Computed values

According to r2SCAN+D3(BJ), C4H9N7 (space group P21/m) (at 4 GPa) has a mean atomic volume of 7.5 Å³ per atom. In experiments on C4H9N7 (P21/m) at ambient pressure, the volume is 9.42 Å³/atom (273 K, diffraction).
At the PBEsol+U level, CsCrSb₂S₇ (space group C2) (magnetic moments in a 120° spiral) shows a theoretical electronic band gap of 1.32 eV.
At the r2SCAN level, ordered Ca₀.₅Ba₀.₅InCl₃ (space group R3) (using the CaIn₂PbCl₆ cell parameters) (remark: doubtful: two programs disagree under PBEsol) shows a hole effective mass mh* harmonically averaged over directions of 3.882 m0.
According to PBEsol, FePd₂Au (space group P4/mmm) (magnetic moments in a 120° spiral) has a net spin moment of 0.00 μB/atom.
According to evGW@r2SCAN, Al2SiO5 (space group Pnnm) (at 4 GPa) has a theoretical electronic band gap of 8.59 eV. When Al2SiO5 (andalusite, Pnnm) at ambient pressure is measured, the band gap is 9.2 eV (300 K, normal-incidence specular reflectance).
At the r2SCAN level, ordered GaP₀.₅As₀.₅ (space group Cm) shows a mean atomic volume of 21.4 Å³ per atom.
According to r2SCAN, antipolar orthorhombic zirconium dioxide has an electron effective mass of 1.44 m0.
According to PET-OMat-S (machine-learned potential), MoRe2B4 (space group Immm) has a bulk modulus B of 325 GPa.
At the PBEsol level, Ni₅AgIn₉ (space group P31m) (under biaxial strain of -1% in the (0001) plane) shows a N(E) within ~0.4 eV of EF of 0.292 states/eV per atom and a mean in-plane stress (negative in compression) of -2.169 GPa.
At the r2SCAN+rVV10 level, Ti₃PtS₄Te₄ (space group P2/m) shows a ΔEf of -0.89 eV per atom.
According to PBEsol, VCrMnGe (space group F4̄3m) (remark: doubtful) has a N(E) within ~0.2 eV of EF of 0.800 states/eV per atom, a ⟨vF⟩ of 2.023 10⁵ m/s, a spin polarization near EF of -70.37 % and a max. atomic spin moment ms of 1.284 μB.
According to r2SCAN, Pb₄SrTe₅ (space group R3̄m) has a ΔEf of -0.81 eV per atom.
According to r2SCAN-L, Ag₄Co (space group Ibam) has a N(E) within ~0.2 eV of EF of 0.473 states/eV per atom, a spin polarization near EF of -36.53 % and a max. atomic spin moment ms of 1.722 μB.
At the PBEsol level, FeAu₅Ag₂ (space group I4/mmm) shows a mean atomic volume of 16.3 Å³ per atom.
At the PBEsol+SOC level, ordered Sr₀.₅Ca₀.₅Ni₄Sn₂ (space group I422) shows a theoretical electronic band gap of 0.00 eV.
According to WC, NaBrF2 (space group R-3m) (-3.6% biaxial strain in the (0001) plane) has a theoretical electronic band gap of 1.10 eV.
At the LDA level, Ru₂CoPtNi₂ (space group P4mm) shows a second-order elastic constant C13 of 231.9 GPa, a second-order elastic constant C33 of 402.9 GPa, a second-order elastic constant C44 of 182.2 GPa, a max. atomic spin moment ms of 0.727 μB, a MCA energy (positive for easy-axis anisotropy) of 0.007 meV atom⁻¹ and a MAE density (easy axis if positive) of 0.096 MJ/m³.
At the LAK level, RaBi2O6 (space group P-31m) shows an electron effective mass of 0.39 m0.
According to PBEsol, BaCaMnO₄ (space group I4mm) (under uniaxial strain of +1.5% in the [001] direction) (remark: doubtful) has an electron effective mass of 0.40 m0.
At the HSE06 level, Zr₂N₂Te (space group Immm) (under biaxial strain of +2% in the (001) plane) shows a d_max from Te to its first coordination shell of 2.999 Å and a strain along the (001) plane normal of -1.553 %.
At the PET-MAD-S 1.6 (machine-learned potential) level, Cs₂LiRhF₆ (space group P3̄m1) shows a mean atomic volume of 17.2 Å³ per atom.
At the PBEsol level, CoNi₂ (space group C2/m) (under uniaxial strain of -2% in the [010] direction) shows a N(E) within ~0.2 eV of EF of 1.062 states/eV per atom, a spin polarization near EF of -71.11 %, a max. atomic spin moment ms of 1.655 μB, an energy relative to the unstrained structure of 2.574 meV atom⁻¹ and a uniaxial stress (+ tensile, − compressive) of -3.871 GPa.
At the PBEsol level, B2 PdAl shows a mean atomic volume of 14.1 Å³ per atom.
According to HSE06, anatase (titanium dioxide) (applied [001]–[100] shear of +3.38%) has an electron effective mass of 0.61 m0. Experimentally, unstrained TiO2 (anatase, I41/amd) has an electron mass of 1 m_e (single crystal).